First-principles data

C10HgMn2O10 in P-1, 4.5 GPa; rev-vdW-DF2; theoretical bandgap: 2.97 eV
Pt7Rh2 in P-31m; LDA (VWN); electronic density of states near the Fermi level (within about 0.2 eV): 1.837 states/eV per atom
Ni3IrTi4 in R-3m, -0.8% (0001) biaxial strain; r2SCAN+rVV10; atomic volume: 13.5 Å³ per atom
La3MgN in Pmmm, -1% (010) biaxial strain; r²SCAN; a-axis length: 3.669 Å; b lattice parameter: 5.203 Å; c: 7.269 Å; density ρ: 5.445 g/cm^3; average distance from each atom to its closest neighbor: 2.773 Å; shortest N–neighbor distance in the first coordination shell: 2.543 Å
Pt3RuZr2Si4 in P-4m2; HSE; theoretical bandgap: 0.00 eV
oxygen (O) in P4_2/mnm, 8 GPa; rev-vdW-DF2; atomic volume: 11.5 Å³ per atom
MgCd5Te5S in Cm; HSE; theoretical bandgap: 0.34 eV
Co2Ru5 in C2/m, 120° spin spiral; DFT-LDA; theoretical bandgap: 0.00 eV
palmierite-type strontium orthovanadate; HSE (remark: doubtful); hole conductivity effective mass (directional harmonic mean): 2.068 mₑ
In3GaNAs3 in R3m; GFN1-xTB (tight binding); atomic volume: 23.8 Å³ per atom
SrKCO3F in P-6m2; DFT-LDA; theoretical lowest direct band-gap energy E_dir: 4.078 eV; vs observed: optical gap 6.36 eV (single crystal, UV transmission cut-off wavelength)
AuSbTe2 in Amm2; DFT-LDA; ΔEf: -0.01 eV per atom
ScLuLi4K2Sb4 in C2/m; r2SCAN0; theoretical lowest direct band-gap energy E_dir: 1.853 eV
AlPt2Ti in P4/mmm, -3% equibiaxial strain in (001), other strain components zero; HSE; electronic density of states near the Fermi level (within about 0.2 eV): 0.296 states/eV per atom; Fermi-surface average of vF: 6.542 10⁵ m/s; E(ε) − E(0): 44.92 meV/atom; direction-averaged in-plane stress σip (positive for tension): -17.66 GPa
TiCo2Si6 in P-3m1; r²SCAN; atomic volume: 13.9 Å³ per atom
PbTiGeO5 in C2/c, at 8 GPa; GGA-PBEsol; theoretical lowest direct band-gap energy E_dir: 1.675 eV
wurtzite zinc(II) selenide in P6_3mc, [11-20] axis strained uniaxially by -3%; GGA-PBEsol; atomic volume: 22.1 Å³ per atom; vs observed: unstrained ZnSe (P63mc): volume 22.39 Å³/atom (diffraction)
antiperovskite InSc3N in Pm-3m; MN15-L; electronic density of states near the Fermi level (within about 0.2 eV): 0.470 states/eV per atom
Ni2GdGe2 in I4/mmm; BEEF-vdW (remark: doubtful: it includes the strain energy of another functional's geometry); ΔEf: -0.64 eV per atom
ZnCu2W in P4/mmm; GGA-PBEsol; bulk modulus: 188 GPa
BiFeO4 in I4_1/a, 1.5 GPa; GGA-PBEsol; total magnetic moment per atom: 0.50 μB/atom
FeRu2Nb in P4/mmm; HSE; theoretical bandgap: 0.00 eV
In5Ru6P in Immm; r²SCAN; ΔEf: -0.05 eV per atom
C3H6O in P2_1/c; DD-r2SCANH; theoretical lowest direct band-gap energy E_dir: 8.086 eV
TiLi2Na2S2O2 in C2/m, 8 GPa; r²SCAN; a-axis length: 11.26 Å; b lattice parameter: 3.181 Å; c: 7.615 Å; density ρ: 3.043 g/cm^3; average distance from each atom to its closest neighbor: 2.056 Å; shortest O–neighbor distance in the first coordination shell: 1.814 Å
Bi3In3Pd in I4mm; HSE (remark: doubtful: it includes the strain energy of another functional's geometry); ΔEf: -0.09 eV per atom
ordered In0.2Ga0.8P0.4As0.6 in Imm2; OFR2; ΔEf: -0.38 eV per atom
Sc4SeTe2 in R-3m; BEEF-vdW; electronic density of states near the Fermi level (within about 0.2 eV): 1.046 states/eV per atom
C14H4Cl6N4 in P-1; r2SCAN+D3(BJ); density ρ: 1.918 g/cm^3; average distance from each atom to its closest neighbor: 1.376 Å; a-axis length: 5.761 Å; b lattice parameter: 8.459 Å; c: 8.972 Å; mean radius of the first coordination shell around the chlorine site: 1.777 Å
Zn2CoMn in I4/mmm, 3 GPa; PBEsol+SOC; electronic density of states near the Fermi level (within about 0.2 eV): 0.506 states/eV per atom; largest single-site spin moment (m_max): 3.260 μB; magnitude of the largest atomic orbital magnetic moment: 0.069 μB
In5Cu in P4/mmm, -4.5% equibiaxial strain in (100), other strain components zero; r2SCAN+D3(BJ)-ATM; electronic density of states near the Fermi level (within about 0.2 eV): 0.410 states/eV per atom; E(ε) − E(0): 36.16 meV/atom; direction-averaged in-plane stress σip (positive for tension): -6.735 GPa
ordered RbKAgAs0.5P0.5 in P1, 67% unlike-species pairs, P1 ordering; Hartree-Fock (remark: doubtful: it includes the strain energy of another functional's geometry); energy per atom referenced to the Pm atomic arrangement: 0.080 meV/atom